Compound	Space group	Case	Functional	Remark	Result	experiment
LaAl2SiSn	P3m1, #156	-	r²SCAN+SOC	-	calculated energy band gap 0.00 eV	-
CaCu4As2	R-3m	-	BEEF-vdW	-	N(E) within ~0.2 eV of EF 0.176 states/eV per atom	-
SnSc4C2Sb	P-6m2, #187	-	AM05	doubtful: it includes the strain energy of another functional's geometry	formation energy -0.74 eV per atom	-
NbSi4C2Ge3	Imm2	-	HSE	without LO-TO splitting	highest optical phonon frequency at Γ 804 cm⁻¹	-
ZnRhPtTi	I-4m2, #119	lattice parameters set to TiPtNiZn values	r²SCAN+rVV10	-	N(E) within ~0.2 eV of EF 0.384 states/eV per atom; average electron speed at the Fermi level 6.062 10⁵ m/s	-
FeN4	P-1	-3% biaxial strain in the (001) plane, other dimensions held	LDA	-	N(E) within ~0.2 eV of EF 0.345 states/eV per atom; spin polarisation in the vicinity of the Fermi level -38.71 %; maximum local spin moment 0.136 μB	-
BeCdGe2Bi4	I-4	-	GGA-PBEsol	-	compression modulus 44 GPa	-
Zn2SrO3	Immm, #71	-	DSH	-	calculated energy band gap 4.00 eV	-
ScSeCl	Pmmn, #59	-	HSE06+D3	-	volume per atom 25.4 Å³/atom	-
CuSrAs	P63/mmc, #194	-	r²SCAN+rVV10	-	volume per atom 22.1 Å³/atom	-
PtGe (platinum monogermanide)	R-3m, #166	-	r²SCAN	-	volume per atom 17.6 Å³/atom	PtGe (Pnma): volume = 16.08 Å³/atom (diffraction)
Al2CuAgS4	I-42m, #121	-	B1WC	-	calculated energy band gap 2.47 eV	-
Pb4CaSe5	I4/m, #87	-	GGA-PBEsol	-	compression modulus 53 GPa	-
Fe2Pt3Co	C2/m	-	rev-vdW-DF2	-	magnetic moment 1.50 μ_B/atom	-
ScPO4 (scandium orthophosphate)	P2/c, #13	-	r²SCAN	-	formation energy -2.78 eV per atom	-
Ni3Sr2P4	P-4m2, #115	-	r²SCAN	-	phonon contribution to the basal-plane electrical resistivity at 300 K 31.69 μΩ-cm; ρph(300 K) along c 32.01 μΩ-cm; dimensionless electron–phonon coupling λel-ph 0.431; electronic MFP λe (T = 300 K) 4.929 nm	-
IrGe2	I4/mcm	-	GGA-PBEsol	-	volume per atom 15.7 Å³/atom	-
Rb2Na2MgZn3As4	Fmm2	-	r²SCAN	-	conduction-band effective mass 0.11 mₑ	-
Mg4Pt2GaSi	P-6m2	-	GGA-PBEsol	-	volume per atom 17.1 Å³/atom	-
LaPtSn	P-6m2	-	r²SCAN	-	N(E) within ~0.2 eV of EF 0.462 states/eV per atom; average electron speed at the Fermi level 4.758 10⁵ m/s	-
Co2TaTiSi2	Amm2, #38	-	rev-vdW-DF2	-	N(E) within ~0.2 eV of EF 0.787 states/eV per atom	-
HfZrS2Se2	C2/m	-	HSE	-	calculated energy band gap 1.15 eV	-
AgScS2	P-3m1, #164	-	BEEF-vdW	-	hole effective mass (harmonic mean over directions) 0.407 mₑ; GH 12.97 GPa; isotropic Young's modulus in the Voigt–Reuss–Hill (VRH) scheme 36.48 GPa; elastic tensor component C11 114.1 GPa; elastic tensor component C12 45.62 GPa	-
Rb2InBiI6	R-3	on the lattice of Cs2InBiI6	HSE	-	calculated smallest valence-to-conduction band gap at the same k-point 1.559 eV	-
MgLiCsO2	C2/m, #12	-	HSE	-	theoretical density 4.231 g/cm³; mean nearest-neighbour distance 2.187 Å; unit cell dimension a 10.91 Å; b 3.478 Å; unit-cell parameter c 8.910 Å; β (conventional cell) 114.4 deg	-
ZrTi2S2Se4	C2/m	-	BEEF-vdW	doubtful: it includes the strain energy of another functional's geometry	formation energy -1.24 eV per atom	-
AlIrZrMg	F-43m, #216	-	r²SCAN	-	softest optical mode frequency at q = 0 (negative if unstable) 150.8 cm⁻¹; average lattice thermal conductivity at 300 K 7.145 W/(m K); direction-averaged lattice contribution to the thermal conductivity at 300 K with every element isotopically pure 7.243 W/(m K)	-
Ag5Ni	Cmmm, #65	+0.75% equibiaxial strain in (001)	EAM (force field)	-	softest optical mode frequency at q = 0 (negative if unstable) 91.29 cm⁻¹	-
La3Te2S	P-3m1	at 4 GPa	PET-OMat-S (machine-learned potential)	-	volume per atom 29.2 Å³/atom	-
β-beryllia	-	+2% [110] uniaxial strain, lateral dimensions fixed	LDA	-	energy relative to the unstrained structure 3.046 meV atom⁻¹; stress along the uniaxial loading direction (positive for tension) 7.641 GPa	-
Cs2NbF4	I4/mmm	-	HSE	doubtful: this method may have relaxed the cell to another structure than the given one	ω_max(Γ) of the simulation cell 401.2 cm⁻¹	-
ordered Cs0.5K0.5MgSb0.25P0.75	I4mm, #107	-	PET-OMat-S (machine-learned potential)	-	formation energy -0.60 eV per atom	-